Simulation summary

At the GGA-PBE level, Ni2Cu3Co3 (P-6m2) shows a density ρ of 8.203 g/cm^3, a ⟨d_NN⟩ of 2.318 Å, a lattice parameter along the a axis of 3.990 Å, a lattice parameter c of 7.120 Å and a mean distance between the Co site and its first-shell neighbors of 2.514 Å. According to DFT-LDA, LiCa2LaTi4O12 (I4/mmm) (at 8 GPa) has an average volume per atom of 10.7 A^3/atom. At the r²SCAN level, Pb4SSe2Te (P3m1) shows an average volume per atom of 37.6 A^3/atom. According to HSE, EuGaO3 (C2/m) (+1.6% uniaxial strain along [100], other dimensions held) has a total magnetic moment per atom of 1.20 μ_B/atom. At the GGA-PBE level, AgSn3 (Pm-3m) (+4.5% shear strain between [001] and [110]) shows a Fermi-surface average of v_F of 7.921 10⁵ m/s and a shear stress component of 0.799 GPa. According to GGA-PBEsol, Sc2MgO4 (R3m) (at 10 GPa) has a volumetric strain of -5.886 %. At the PBE+D3 level, 2H-GaS (remark: without LO-TO splitting) shows a highest Γ-point phonon frequency of 365 cm-1. In the lab, it shows a highest zone-centre phonon of 360.7 cm⁻¹ (β, 293 K, A1g, Raman-active modes, Raman scattering). According to GGA-PBEsol, an ultrathin sheet of TiVSnS6 (+2% biaxial strain in its plane) has a total magnetic moment per atom of 0.10 μ_B/atom. According to r²SCAN, GaRu2Al (Fm-3m) (remark: without LO-TO splitting) has a highest Γ-point phonon frequency of 322 cm-1. According to r²SCAN, Pb3SnS2Te2 (P4/mmm) has a ΔH_f of -0.43 eV per atom. At the SevenNet-l3i5 (machine-learned potential) level, MnCoNi2 (Pmmm) (-1% uniaxial strain along [100]) shows an average volume per atom of 11.3 A^3/atom. According to SevenNet-0 (machine-learned potential), CeSnO4 (C2/c) has a bulk modulus B of 138 GPa. According to GGA-PBE, CdZnO2 (R3m) has a bulk modulus B of 104 GPa. According to GGA-PBEsol, Ge9Si (R3m) has a ΔH_f of 0.01 eV per atom. At the GGA-PBEsol level, Hg2SeTe (P-4m2) (+5.4% shear strain between [110] and [001]) shows an E(ε) − E(0) of 5.428 meV per atom and a shear stress component of 1.003 GPa. According to GGA-PBEsol, CoAgCu (Imm2) has a ΔH_f of 0.36 eV per atom. According to MACE-MPA-0 (machine-learned potential), FeCo2Ni (P3m1) has a ΔH_f of 0.03 eV per atom. According to DFT-LDA, Ge2Mg2SeTe3 (P4/mmm) has a ΔH_f of -0.49 eV per atom. According to r²SCAN, Zn2GeSiN4 (P21) (+2.25% shear strain between [001] and [010]) has a ⟨d_NN⟩ of 1.840 Å, a smallest first-neighbour distance of germanium of 1.838 Å and a longest Ge bond length in the first coordination shell of 1.864 Å. According to GGA-PBEsol, wurtzite ZnSe (+1.5% biaxial strain in the (0001) plane, other dimensions held) has an E(ε) − E(0) of 4.276 meV per atom and a half-trace of the in-plane stress tensor (compression negative) of 2.166 GPa. At the GGA-PBEsol level, LaBi2FeO6 (R3) (at 20 GPa) shows an average volume per atom of 12.5 A^3/atom. According to SevenNet-l3i5+D3(BJ) (machine-learned potential), Ga4TeSe2S (P3m1) (-0.5% uniaxial strain along [11-20]) has an average volume per atom of 25.4 A^3/atom. According to SevenNet-l3i5 (machine-learned potential), cubic Co3O4 (remark: not the ground state) has an average volume per atom of 9.7 A^3/atom. In the lab, it shows a volume of 9.37 Å³/atom (diffraction). At the r²SCAN level, Hf2ZrWC4 (C2/m) (-1.5% biaxial strain in the (100) plane, other dimensions held) shows a near-Fermi-level density of states (DOS, window half-width ≈ 0.2 eV) of 0.272 states/eV per atom, an E(ε) − E(0) of 11.89 meV per atom and a half-trace of the in-plane stress tensor (compression negative) of -10.90 GPa. At the GGA-PBEsol level, Ta2NbWO8 (Imm2) (+1.6% biaxial strain in the (001) plane) (remark: doubtful) shows a smallest first-neighbour distance of oxygen of 1.987 Å. At the GGA-PBEsol level, CuZnO2 (P3m1) shows an average volume per atom of 11.5 A^3/atom. At the GGA-PBEsol level, WTiV2Si4 (Pmm2) (-1.5% biaxial strain in the (100) plane) shows an average volume per atom of 13.5 A^3/atom. At the DFT-LDA level, SnGeS2 (Pmn21) (+3% shear strain between [001] and [010]) shows a reciprocal of the direction-averaged inverse hole effective mass of 0.322 m₀. At the LDA+SOC level, WRu (Fd-3m) (remark: doubtful: it includes the strain energy of another functional's geometry) shows a ΔH_f of 0.15 eV per atom. At the GGA-PBE level, K3Cl2Br (I4/mmm) shows a calculated energy gap of 4.64 eV. According to r2SCAN0, RbMg2AsS (I-4m2) (on the lattice of RbCd2AsS) has a calculated E_g (direct) of 2.614 eV. According to PBE+D3, PbGe15 (P3m1) (remark: doubtful: it includes the strain energy of another functional's geometry) has a ΔH_f of 0.08 eV per atom.